β-NbRu by rSCAN -> V/N 15.9 Å³ per atom; vs observed: volume 16.14 Å³/atom (diffraction)
ordered Hf0.75Ti0.25S2, free-standing 2D crystal, under an in-plane biaxial strain of +2% by HSE06+D3(BJ) -> theoretical minimum direct band gap 1.639 eV
ordered Al0.5In0.5N (space group P4/mmm, #123), in the unit cell of ScInN2 by GGA-PBEsol -> bulk modulus B0 127 GPa
cubic SrF2 (space group Fm-3m), at 4 GPa by GGA-PBE -> V/N 15.9 Å³ per atom; vs observed: SrF2 (Fm-3m) at ambient pressure: volume 16.26 Å³/atom (diffraction)
BaFe2TiO6 (space group R-3c) by PBE+U -> highest spin moment of any atom 4.250 μ_B
zinc-blende Si0.5Ge0.5, under biaxial strain of -1.6% in the (110) plane by GGA-PBE -> V/N 21.5 Å³ per atom
CdTe (space group Fm-3m, #225), in the unit cell of SnTe by rev-vdW-DF2 -> second-order elastic constant C44 12.93 GPa, polycrystalline Poisson's ratio ν (Hill average) 0.246, polycrystalline P-wave velocity 2.460 km s⁻¹, transverse wave speed cT in a polycrystalline solid 1.427 km s⁻¹, θD from elastic constants 145.8 K; vs observed: unstrained CdTe (F-43m): Poisson's ratio 0.4, Debye temperature 160 K (calorimetric, limit T to 0 K); unstrained CdTe (zincblende, F-43m): longitudinal speed of sound 3.4 km/s (300 K), transverse speed of sound 1.7 km/s (300 K)
In5Bi3 (space group I4/mcm, #140), -1% [110] uniaxial strain by optB88-vdW -> N(E) within ~0.4 eV of EF 0.472 states/eV per atom
ordered Mg0.5Cd0.25Zn0.25Te (space group P3m1, #156) by BLYP+D3(BJ) -> formation energy from the elements -0.59 eV atom⁻¹
Sb (space group Pm-3m) by optB88-vdW (remark: doubtful) -> N(E) within ~0.2 eV of EF 0.535 states/eV per atom
ordered In0.75Al0.25N (space group C2/m, #12), uniaxial strain ∥ [001]: +2%, transverse dimensions constant by GGA-PBEsol -> strain energy per atom 3.889 meV/atom, uniaxial normal stress (compression negative) 5.446 GPa
ZnSnO2 (space group P4mm) by PBEsol+D3 (remark: doubtful: it includes the strain energy of another functional's geometry) -> formation energy from the elements -1.18 eV atom⁻¹
AlSbP2Br2 (space group P2/m, #10) by PET-MAD-S 1.6 (machine-learned potential) -> formation energy from the elements -0.24 eV atom⁻¹
ZrNbC2 (space group P4/mmm, #123) by GGA-PBE -> mass density 7.182 g/cm³, ⟨dNN⟩ 2.287 Å, unit-cell parameter a 3.244 Å, lattice parameter c 4.573 Å, ⟨dNN⟩ (Zr site, 6-fold coordination) 2.291 Å
D023-ZrGa3 (space group I4/mmm, #139) by PET-OMAD-S (machine-learned potential) -> formation energy from the elements -0.55 eV atom⁻¹
ordered Na0.5Li0.5NbO3 (space group R3, #146) by HSE06@PBE -> theoretical Eg 6.02 eV
K6CSe (space group P-6m2, #187) by GGA-PBEsol -> V/N 33.9 Å³ per atom
rock-salt YbSe, under biaxial strain of +3% in the (001) plane by PET-OMat-S+D3(BJ) (machine-learned potential) -> V/N 22.9 Å³ per atom; vs observed: unstrained YbSe (Fm-3m): volume 26.09 Å³/atom (diffraction)
hexagonal perovskite RbNiCl3 by GGA-PBE (remark: without LO-TO splitting) -> highest optical phonon frequency at Γ 268 1/cm
Ta6Mn4Al5 (space group P42/mnm) by GGA-PBE -> unit-cell parameter a 9.546 Å, lattice parameter c 5.140 Å
hexagonal LaCl3, under 6 GPa pressure by r²SCAN -> V/N 23.6 Å³ per atom
ordered Ti0.5Hf0.5RuN (space group P4mm, #99) by PET-OMat-S (machine-learned potential) -> V/N 12.8 Å³ per atom
SrMg2Bi2 (space group P-3m1), on the lattice of CaMg2Bi2 by WC -> theoretical minimum direct band gap 0.710 eV
wurtzite AlN by PBE+D3(BJ) -> theoretical Eg 4.16 eV; vs observed: band gap 6.2 eV (2H, direct)
Ga6P5As (space group P-4m2, #115) by HSE06@PBE -> theoretical Eg 2.10 eV
YGa2AlN4 (space group Pm) by GGA-PBEsol -> mass density 5.132 g/cm³, ⟨dNN⟩ 1.941 Å, unit-cell parameter a 5.252 Å, b-axis lattice constant 3.305 Å, lattice parameter c 5.805 Å, conventional unit-cell parameter β 90.17 °
zinc-blende ZnO, +3% [111] uniaxial strain by PET-OMat-S (machine-learned potential) -> lowest optical-branch frequency at the BZ center (negative for an imaginary mode) 349.8 1/cm
ZnSnI4, sheet by HSE06 -> theoretical minimum direct band gap 2.539 eV
Zr2Nb3C2N3 (space group R3m, #160), under 6 GPa pressure by r²SCAN -> unit-cell parameter a 3.178 Å, lattice parameter c 38.74 Å, mass density 7.750 g/cm³, ⟨dNN⟩ 2.222 Å, shortest N–neighbor distance in the first coordination shell 2.229 Å, maximum first-shell N–neighbour separation r_max 2.302 Å
KYSn2O6 (space group Amm2) by LAK -> electron band mass 0.26 m_e
AsAl2BN4 (space group Cm, #8), under 4 GPa pressure by GGA-PBEsol -> unit-cell parameter a 10.81 Å, b-axis lattice constant 2.825 Å, lattice parameter c 4.863 Å, mass density 4.391 g/cm³, ⟨dNN⟩ 1.753 Å, shortest Al–neighbor distance in the first coordination shell 1.846 Å
KLaHfZrO6 (space group F-43m, #216) by WC (remark: doubtful: it includes the strain energy of another functional's geometry) -> formation energy from the elements -3.39 eV atom⁻¹